Computed values

Compound	Symmetry	System	Method	Remark	Result	measured
UCu2Si2	I4/mmm	(100) surface, 7.8 Å film	r2SCAN meta-GGA	-	magnetic moment 0.59 μB/atom	-
GaIn2P2Sb	Cm, #8	(010) face, thickness t = 8.4 Å	r2SCAN meta-GGA	-	ionization potential (IP) 5.15 eV	-
Co4Ga3Sn	R-3m, #166	neutral cobalt antisite on the gallium site (CoGa) (8-fold site), 32 atoms per supercell	r2SCAN+rVV10	-	electronic density of states near the Fermi level (within about 0.4 eV) 0.429 states/eV per atom; electron spin polarization in an energy window around EF -8.06 %; net spin magnetization integrated over the cell 14.64 Bohr magnetons; largest local magnetic moment (spin contribution) 2.240 Bohr magnetons	-
Cd2MgZnSTe3	Cm	-	DFT (PBEsol)	-	E_form -0.53 eV atom⁻¹	-
CN2NbTi2	I4/mmm, #139	-	r2SCAN meta-GGA	-	electronic density of states near the Fermi level (within about 0.2 eV) 0.343 states/eV per atom	-
CaCsP	P4/nmm, #129	neutral vacant phosphorus site (VP), 48 atoms per supercell, pure elements as reference	SevenNet-0 (machine-learned potential)	-	E_form 2.24 eV	-
PbSiGe3O9	P-6c2	-	MACE-MPA-0 (machine-learned potential)	-	Γ-point frequency of the computational cell's topmost phonon branch 891.3 cm^-1	-
O5TiV2	Cmcm, #63	(010) face, thickness t = 9.6 Å	r2SCAN meta-GGA	-	surface energy σ 1.10 J m-2	-
Hf2In3Zr	Cmmm, #65	-	MACE-MPA-0 (machine-learned potential)	-	E_form -0.22 eV atom⁻¹	-
INaNiO6	P312, #149	-	PBEsol+DMFT	-	highest long-lived on-site d-electron moment in the paramagnetic (PM) phase 0.024 Bohr magnetons; highest instantaneous on-site magnetic moment of the d electrons 1.173 Bohr magnetons	-
Ca2H3Br	P-3m1	(11-20) surface, 11.6 Å film	HISS	-	calculated smallest valence-to-conduction band gap at the same k-point 3.219 eV	-
AgCa2Ni3Sb4	P-4m2, #115	-	HSE06 hybrid DFT	-	electronic density of states near the Fermi level (within about 0.4 eV) 0.368 states/eV per atom	-
InGa2AlSe4	P3m1	Zn substituting for Al (next to 1 In and 3 Se), 1 in 6	HSE06+D3(BJ)	doubtful	net spin magnetization integrated over the cell 0.500 Bohr magnetons; largest local magnetic moment (spin contribution) 0.077 Bohr magnetons	-
CNSn2Zr4	P-3m1, #164	-	PET-OMAD-S (machine-learned potential)	-	incompressibility 130 GPa	-
Ca3Sn	P63/m	(10-11) surface, 12.4 Å film	vdW-DF3-opt1	doubtful: it includes the strain energy of another functional's geometry	surface energy σ 0.90 J m-2	-
Ga3Al3PSb5	Pmm2	neutral Sb vacancy (site 3 of 5), 24-atom cell, from the pure elements	DFT (PBEsol)	-	E_form 2.62 eV	-
AlO6RuSr	P312, #149	-	MACE-MPA-0 (machine-learned potential)	-	E_form -2.02 eV atom⁻¹	-
MoV4	R-3m, #166	-	HSE06 hybrid DFT	-	electronic density of states near the Fermi level (within about 0.2 eV) 1.089 states/eV per atom	-
Ba5Ga2Sb	Fmmm, #69	neutral vacant antimony site (VSb), 32 atoms per supercell	r2SCAN meta-GGA	-	mean outward displacement of first-shell atoms from the defect site 0.051 angstrom; greatest distance moved by any host atom 0.251 angstrom	-
PtZn7	Fm-3m, #225	neutral carbon in an interstitial position (C_i), 32 atoms per supercell	r2SCAN meta-GGA	-	greatest distance moved by any host atom 0.115 angstrom	-
Cu4Ge	I4/m, #87	-	r2SCAN-L	-	calculated Eg 0.00 eV	-
Mg2PtSr	R3m, #160	(11-20) face, thickness t = 13.8 Å	optB88-vdW	doubtful: it includes the strain energy of another functional's geometry	surface energy σ 0.77 J m-2	-
UAsS	P4/nmm	(100) surface, 3.8 Å film	HSE06 hybrid DFT	-	calculated Eg 0.00 eV	bulk UAsS (P4/nmm): band gap = 0 eV (a metal, no gap)
Fe2MnNi	R-3m, #166	(11-20) face, thickness t = 4.9 Å	DFT (PBEsol)	doubtful	⟨dNN⟩ 2.375 angstrom; film thickness (nucleus to nucleus) 3.658 angstrom; smallest interatomic separation 2.363 angstrom	-